First-principles data

1. SnGe5C2 (Cmm2), at 8 GPa: GGA-PBEsol length of lattice vector a 6.487 Å, lattice constant b 7.671 Å, length of lattice vector c 5.292 Å, crystal density 6.380 g/cm^3, mean nearest-neighbour distance 2.112 Å, shortest Ge–neighbor distance in the first coordination shell 1.976 Å
2. ReAlSi (No. 107): SCAN atomic volume 13.3 Å3/atom
3. Al4N3P (P3m1): MS1 atomic volume 12.6 Å3/atom
4. KIrTe₂ (No. 164): r²SCAN lowest zone-center optical phonon frequency (negative if imaginary) 93.14 1/cm, average lattice thermal conductivity at room temperature 6.822 W m-1 K-1, phonon thermal conductivity κph in the plane normal to c at room temperature 9.310 W m-1 K-1, κph ∥ c at room temperature 1.848 W m-1 K-1, mean κ_lat of the monoisotopic crystal at room temperature 6.984 W m-1 K-1
5. L12 FeCu₃ (No. 221): HSE06 (remark: not the ground state) ΔHf 0.24 eV per atom
6. SrY₃Zn₂ (No. 123): PET-OMAD-S (machine-learned potential) lowest zone-center optical phonon frequency (negative if imaginary) 54.09 1/cm
7. Cd₃ZnS₃Se (No. 156): r²SCAN atomic volume 24.7 Å3/atom
8. MnFe₂Pd (No. 139): PBEsol+DMFT (remark: not the ground state) largest persistent d-electron local moment in the paramagnet 3.446 Bohr magnetons, max. d-shell μ_inst 3.626 Bohr magnetons
9. CsCl-type KH (No. 221): r²SCAN computed electronic band gap 2.81 eV
10. Hg₂Zn₄S₃Se₃ (No. 156): HSE06 length of lattice vector a 4.046 Å, length of lattice vector c 19.88 Å, crystal density 5.865 g/cm^3, mean nearest-neighbour distance 2.415 Å
11. Ta₂WMoSe₈ (No. 156): r2SCAN+rVV10 (remark: without LO-TO splitting) highest optical phonon frequency at Γ 343 1/cm
12. ZnSc₄P₄S (No. 160): GGA-PBEsol incompressibility 64 GPa
13. SrNi₂Ge₂ (No. 139): GGA-PBEsol phonon-limited basal-plane resistivity at room temperature 30.26 μΩ cm, c-axis electron-phonon resistivity at room temperature 27.18 μΩ cm, e-ph coupling constant 0.625, mean free path of electrons at room temperature 3.999 nm
14. Nb3TiCN2 (Immm): GGA-PBEsol lowest zone-center optical phonon frequency (negative if imaginary) 151.4 1/cm, e-ph coupling constant 0.623, mean free path of electrons at room temperature 3.427 nm
15. BiSbIn₂O₆ (No. 146): HSE06 (remark: doubtful) reciprocal of the direction-averaged inverse hole effective mass 4.024 m₀
16. Ba₂Ag₅AsSe₅S (No. 8): DD-RSH-CAM+SOC computed direct gap Eg,dir 1.252 eV
17. CdSn₂O₂Br₂ (No. 12): HLE17 reciprocal of the direction-averaged inverse hole effective mass 1.541 m₀
18. In₃Ga₃As₂P₄ (No. 25): HSE06 average electron effective mass 0.08 m₀
19. TaW₂N₃ (No. 186): MACE-MPA-0 (machine-learned potential) incompressibility 191 GPa
20. TiNiCuSi₂ (No. 119), on the lattice of ZrNiCuSi2: GGA-PBEsol (remark: without LO-TO splitting) highest optical phonon frequency at Γ 531 1/cm
21. SnZn₃Se₄ (No. 160): HSE06 (remark: without LO-TO splitting) highest optical phonon frequency at Γ 220 1/cm
22. Ru₂Al₃ (No. 139), -3% biaxial strain in the (110) plane: OFR2 atomic volume 12.9 Å3/atom
23. MnP-type PtGe (Pnma), +1.5% biaxial strain in the (001) plane: HSE12s atomic volume 16.4 Å3/atom [lab value: unstrained PtGe (Pnma): volume = 16.08 Å³/atom (diffraction)]
24. LaCuSb (No. 187): HSE06 lowest zone-center optical phonon frequency (negative if imaginary) 62.39 1/cm